orthorhombic Na4AgI5 (space group Immm)
functional: PET-OMat-S (machine-learned potential)
remark: without LO-TO splitting
highest phonon wavenumber at q = 0 (without LO–TO splitting): 155 cm⁻¹

hexagonal Mo2CP (space group P63/mmc), lattice fixed to that of V2CP
functional: DFT-LDA
remark: doubtful
electronic DOS in a window of about ±0.2 eV centered on the Fermi energy: 0.538 states/eV per atom

tetragonal LaTi2Mn3 (space group P4/mmm)
functional: r²SCAN
remark: doubtful
magnetic moment: 1.23 μB/atom

tetragonal SrWS4 (space group I41/a)
functional: r²SCAN
calculated band-gap energy: 1.44 eV

trigonal Ga2BP3 (space group P3m1), [0001] axis strained uniaxially by -1.2%
functional: PET-OMat-S (machine-learned potential)
mean atomic volume: 17.5 Å3/atom

rock-salt indium monoarsenide, [110] axis strained uniaxially by -3%
functional: GFN1-xTB (tight binding)
mean atomic volume: 19.5 Å3/atom
experiment: unstrained InAs (F-43m): volume = 27.79 Å³/atom (diffraction)

cubic CuPd2In (space group Fm-3m)
functional: HISS
frequency of the lowest Γ-point optical mode (negative values denote imaginary frequencies): 129.2 cm⁻¹

Heusler-type trimanganese silicide
functional: r²SCAN
electronic DOS in a window of about ±0.2 eV centered on the Fermi energy: 0.438 states/eV per atom
average vF: 2.921 10⁵ m/s
spin polarization near the Fermi level: -90.60 %